Computed values

According to DFT-PBEsol, vacancy-ordered double perovskite Rb2SnCl6 (space group Fm-3m) has a bulk modulus of 13 GPa.
Measurements on WS2 (P63/mmc) find a bulk modulus of 61 GPa. At the rev-vdW-DF2 level, 2H-WS2 (space group P63/mmc) shows a bulk modulus of 60 GPa.
According to MACE-MPA-0 (machine-learned potential), W6RuPt (space group P4/mmm) has a bulk modulus of 272 GPa.
According to MACE-MPA-0 (machine-learned potential), Mn6InGaC2 (space group P4/mmm) has a bulk modulus of 155 GPa.
At the PET-OMat-S (machine-learned potential) level, Cd5Be2S7 (space group R3m) shows a bulk modulus of 58 GPa.
At the DFT-PBE level, InAuSb2 (space group P-4m2) (on the lattice of InGaSb2) shows a bulk modulus of 45 GPa.
At the MACE-MPA-0 (machine-learned potential) level, B2NP (space group Cm) shows a bulk modulus of 192 GPa.
At the SevenNet-l3i5 (machine-learned potential) level, TiSnS4 (space group Imma) shows a bulk modulus of 39 GPa.
According to DFT-PBE, NaBi3 (space group Pm-3m) has a bulk modulus of 41 GPa.
According to PBE+D3(BJ), ordered AlSe0.5S0.5 (space group P-6m2) has a bulk modulus of 32 GPa.
At the MACE-MPA-0 (machine-learned potential) level, MoCrN (space group P4/nmm) shows a bulk modulus of 271 GPa.
According to EAM (force field), TaW3 (space group P2/m) has a bulk modulus of 278 GPa.
As measured, KI (Fm-3m) has a bulk modulus of 12 GPa (298 K). According to DFT-PBE, NaCl-type KI has a bulk modulus of 11 GPa.
At the PET-OMAD-S (machine-learned potential) level, In2GaP3 (space group P3m1) (on the lattice of In2GaAs3) shows a bulk modulus of 39 GPa.
At the DFT-PBEsol level, Sc4InN5 (space group C2/m) shows a bulk modulus of 205 GPa.
Experimentally, ZnS (P63mc) has a bulk modulus of 76.4 GPa (single crystal). According to PBEsol+D3(BJ), 2H-ZnS has a bulk modulus of 91 GPa.
At the PET-MAD-S 1.6 (machine-learned potential) level, NbGe2 (space group I4/mmm) shows a bulk modulus of 134 GPa.
According to MACE-MPA-0 (machine-learned potential), K2NbBiO6 (space group R3) has a bulk modulus of 58 GPa.
According to DFT-PBEsol, KCdBi (space group P4/nmm) has a bulk modulus of 22 GPa.
Measurements on CdS (P63mc) find a bulk modulus of 62 GPa. According to DFT-PBE, wurtzite CdS (space group P63mc) has a bulk modulus of 54 GPa.
According to GFN1-xTB (tight binding), ordered In0.8Al0.2P (space group R3m) has a bulk modulus of 68 GPa.
According to PET-OMAD-S (machine-learned potential), Sn4Ge7Si (space group P3m1) has a bulk modulus of 54 GPa.
At the DFT-PBEsol level, L21-TiNi2Al shows a bulk modulus of 179 GPa.
At the PET-OMat-S+D3(BJ) (machine-learned potential) level, AlB5N3As3 (space group C2) shows a bulk modulus of 50 GPa.